| crystal | symmetry | case | expt. | theory | remark | result |
|---|---|---|---|---|---|---|
| InPTe | C2/m | - | - | MACE-MPA-0+D3(BJ) (machine-learned potential) | - | ΔEf -0.02 eV per atom |
| In2Ga2AsSb3 | R-3m | - | - | LDA | - | volume per atom 23.5 Å^3/atom |
| Zn6SSe2Te3 | Pmm2, No. 25 | - | - | r2SCANh | - | theoretical Eg^dir 2.067 eV |
| CsAgCdSe2 | I-4m2 | - | - | rev-vdW-DF2 | - | median optical transition energy 4.538 eV |
| CsTlIn2ICl3 | Cm, No. 8 | - | - | TASK | doubtful | direction-averaged hole mass mh (harmonic mean) 1.262 m0 |
| TaNbIr | Fmmm | - | - | r²SCAN | - | volume per atom 17.4 Å^3/atom |
| SiC | P3m1, No. 156 | sheared by +0.75% between the [11-20] and [0001] axes | unstrained SiC (phase not stated): electron mass 0.6 m_e | LDA | doubtful | CBM effective mass 0.35 m0 |
| Sr2HfSnS6 | P4mm, No. 99 | - | - | SevenNet-0 (machine-learned potential) | - | volume per atom 27.1 Å^3/atom |
| Rb2Li2SeTe | P4mm, No. 99 | - | - | HSE06 | - | ΔEf -1.23 eV per atom |
| SrPdCuZn | R3m, No. 160 | - | - | PBEsol | - | DOS within ~0.2 eV of EF 0.416 states/eV per atom; mean Fermi speed 6.500 10⁵ m/s |
| Sr2FeTaO6 | Fm-3m | - | - | AM05 | - | total magnetic moment per atom 0.48 μB per atom |
| PdPt2Ni4 | C2/m, No. 12 | - | - | PET-OMat-S (machine-learned potential) | - | ΔEf -0.02 eV per atom |
| C6H8N2O2 | P21/c, No. 14 | (001)-plane biaxial strain: +2.4%, cell clamped out of plane | - | r2SCAN+D3(BJ) | - | theoretical band gap 2.42 eV |
| Ta3MoN2 | P3m1, No. 156 | -1.5% equibiaxial strain in (0001) | - | PET-MAD-S 1.6 (machine-learned potential) | - | volume per atom 12.9 Å^3/atom |
| Nb3B4 | Immm | +3.6% uniaxial strain along [100] | - | optPBE-vdW | - | DOS within ~0.2 eV of EF 0.299 states/eV per atom |
| BaZrHf2O7 | C2, No. 5 | - | - | DSH | - | theoretical Eg^dir 6.151 eV |
| PNO2F6 | C2/m, No. 12 | -2% equibiaxial strain in (001) | - | BLYP+D3(BJ) | - | strain energy per atom 1.724 meV/atom; average in-plane stress (tensile positive) -1.322 GPa |
| LiS | P63/mmc, No. 194 | - | - | MS-PBEl | - | CBM effective mass 0.55 m0 |
| orthorhombic Cu2GeSe3 | Imm2 | +0.75% uniaxial strain along [010] | - | r²SCAN | - | DOS within ~0.2 eV of EF 0.127 states/eV per atom; strain energy per atom 0.292 meV/atom; uniaxial stress (+ tensile, − compressive) 0.648 GPa |
| C12H12S4 | P21/c, No. 14 | under 2 GPa | - | TASK | doubtful | CBM effective mass 6.56 m0 |
| cubic perovskite TlNiF3 | Pm-3m, No. 221 | +1% equibiaxial strain in (110) | unstrained TlNiF3 (6H, P63/mmc): saturation moment per atom 0.084 μB (77 K) | Hartree-Fock | - | total magnetic moment per atom 0.00 μB per atom |
| pyrite-type SiN2 | - | -1.2% equibiaxial strain in (001) | - | r²SCAN | - | CBM effective mass 0.66 m0 |
| VTi2Si3C6 | P3m1, No. 156 | - | - | optB88-vdW | - | DOS within ~0.4 eV of EF 0.307 states/eV per atom |
| InGa6P7 | I-4m2 | +2% biaxial strain in the (110) plane | - | PBEsol | - | direction-averaged hole mass mh (harmonic mean) 0.190 m0; strain energy per atom 6.305 meV/atom; average in-plane stress (tensile positive) 2.466 GPa |
| Ag7Al | I4/mmm, No. 139 | - | - | PET-OMAD-S (machine-learned potential) | - | volume per atom 16.4 Å^3/atom |
| Fe6InSi | R-3m, No. 166 | - | - | WC | - | theoretical band gap 0.00 eV |
| WTa2Co | R-3m | - | - | PET-OMat-S (machine-learned potential) | - | C11 217.1 GPa; C12 260.0 GPa; C13 148.2 GPa; C33 340.8 GPa; C44 -1151 GPa |
| SiBi4Te7 | P-3m1, No. 164 | -0.75% equibiaxial strain in (0001) | - | LC-ωPBE | - | theoretical Eg^dir 4.798 eV |
| PbS | P63mc | -2% biaxial strain in the (0001) plane | unstrained PbS (Fm-3m): volume 25.98 Å³/atom (200 K, diffraction) | r2SCAN+rVV10 | - | volume per atom 29.2 Å^3/atom |
| Ga5P2As2Sb | C2, No. 5 | - | - | PBEsol+D3(BJ) | - | ΔEf -0.24 eV per atom |
| KTaO2 | P63/mmc | - | - | PBEsol | - | volume per atom 12.4 Å^3/atom |
| MnCo3Al2Ga2 | P4/mmm, No. 123 | P4/mmm-ordered, unlike-pair fraction 17% | - | PBEsol+DMFT | - | largest screened d-shell local moment in the paramagnetic phase 2.301 Bohr magnetons; largest instantaneous d-electron local moment 2.820 Bohr magnetons |